| Formula | Symmetry | System | observed | Functional | Remark | Result |
|---|---|---|---|---|---|---|
| WTaN₂ | P6̄m2 | (112̄0) facet, 5.8 Å film | - | LDA | - | vacuum work function 4.49 eV |
| Zn₂Mg₂SSe₃ | P3m1 | aluminum dopant on a zinc site (next to 4 Se), 25% Al | - | r²SCAN | - | unit cell dimension a 4.115 Å; lattice constant c 13.05 Å; mean distance between the dopant and its 4 nearest neighbours 2.456 Å; volumetric strain based on volume per atom 1.508 % |
| Ge₂As₂O | Cmc2₁ | - | - | MACE-MPA-0 (machine-learned potential) | - | Debye characteristic temperature from elastic data 248.1 K |
| InSb | - | (101̄0) slab, about 12 Å thick | - | HSEsol | - | E_vac − E_VBM 4.97 eV |
| Rb₃CsH₄ | Pm3̄m | - | - | PBEsol | - | incompressibility 12 GPa |
| VTa₂C₃ | C2/m | molybdenum dopant on a tantalum site, 1 in 10 | - | r²SCAN | - | ΔE_sub 1.42 eV |
| SnNiAg₂ | P4/nmm | (100) facet, 4.2 Å film | - | PBEsol | - | D(E) averaged from about 0.2 eV below to about 0.2 eV above E_F 0.580 states/eV per atom |
| W₂MoO₉ | Cmmm | - | - | r²SCAN | - | mean nearest-neighbour (NN) distance of molybdenum for a coordination number of 6 1.898 Å |
| InGaSe2 | P3m1 | - | - | PBE+D3(BJ) | - | formation energy from the elements -0.49 eV atom⁻¹ |
| ZnNaAs | P4/nmm | neutral zinc vacancy defect, 24-atom cell | - | r²SCAN | doubtful | total magnetic moment per cell 0.222 μB; largest atomic spin magnetic moment 0.023 μB |
| Ag | Fm3̄m | (001) facet, 16.2 Å film | work function 4.64 eV (fcc, single crystal, (001) face) | PBEsol | - | vacuum work function 4.38 eV |
| Zn₃STe₂ | P3m1 | (112̄0) facet, 8.3 Å film | - | HSE06@PBE | - | theoretical bandgap 2.71 eV |
| Fe₂RuIrCe₄Si₄ | I4̄2m | - | - | PBEsol | - | total magnetic moment per atom 0.16 μ_B/atom |
| NiPtCo | P3m1 | neutral cobalt on the platinum site, 27-atom cell, from the pure elements | - | MACE-MPA-0 (machine-learned potential) | - | formation enthalpy 0.04 eV |
| Al₈P₃As₂Sb₃ | P3m1 | selenium dopant on an arsenic site (site 2 of 2), 1 in 6 | - | PBE | - | unit cell dimension a 4.127 Å; lattice constant c 27.05 Å; mean distance between the dopant and its 4 nearest neighbours 2.593 Å; volumetric strain based on volume per atom 0.488 % |
| MnP-type NiGe | - | (100) facet, 10.6 Å film | - | PBE | - | vacuum work function 4.64 eV |
| orthorhombic NiTiSi | - | (100) facet, 12.2 Å film | - | r²SCAN | - | vacuum work function 4.78 eV |
| CoPtOSe | R3m | - | - | PBE | without LO-TO splitting | highest optical phonon frequency at Γ 595 cm-1 |
| ZrTiS₄ | P3m1 | - | - | PBE+D3(BJ) | - | unit cell dimension a 3.515 Å; lattice constant c 11.43 Å |
| AlAgRuTi | F4̄3m | (110) facet, 4.4 Å film | - | PBEsol | - | vacuum work function 4.37 eV |
| InGaAsP | Pmc21 | - | - | PBEsol+D3(BJ) | doubtful: it includes the strain energy of another functional's geometry | formation energy referenced to the Pmc21 phases of InGaP₂ and InGaAs₂ -4.401 meV per atom |
| epsilon-SnAg₃ | Pmmn | - | volume 18.49 Å³/atom (diffraction) | PBE | - | volume per atom 19.4 Å3/atom |
| ZnGeN₂ | R3m | (112̄0) facet, 6.4 Å film | - | PBE | - | E_vac − E_VBM 5.60 eV |
| ZrSiS | P4/nmm | neutral sulfur interstitial, 24-atom cell, from the pure elements | - | LAK | doubtful: it includes the strain energy of another functional's geometry | formation enthalpy 5.40 eV |
| TiCs₂BrICl₄ | I4mm | (100) facet, 14.8 Å film | - | r²SCAN | - | electron affinity 4.80 eV |
| NbFeBa₂O₆ | P4/mmm | - | - | r²SCAN | not the ground state | unit cell dimension a 4.033 Å; lattice constant c 8.268 Å |
| SbVSe₄ | P2/m | isolated sheet, 2 layers | - | PBE+D3(BJ) | - | cleaving energy 0.50 J/m² |
| Pt₂HfSe₃S₂Te | Cm | - | - | optB88-vdW | - | theoretical bandgap 0.00 eV |
| Ge₃Si₃N₈ | C2 | neutral silicon vacancy defect (site 1 of 2), 28-atom cell | - | LDA | - | theoretical maximum gap around the Fermi energy 2.118 eV; theoretical highest occupied to lowest unoccupied eigenvalue gap 0.000 eV |
| AlMg₃ | P6₃/mmc | - | - | PET-MAD-S 1.6 (machine-learned potential) | - | formation energy from the elements -0.01 eV atom⁻¹ |
| bcc Mo | - | tungsten at a substitutional site, 12.5% W | - | r²SCAN | - | unit cell dimension a 3.153 Å; mean distance between the dopant and its 8 nearest neighbours 2.730 Å; volumetric strain based on volume per atom 0.104 % |
| Zn₂MgO₃ | Imm2 | - | - | rigid-ion Morse (force field) | - | volume per atom 11.8 Å3/atom |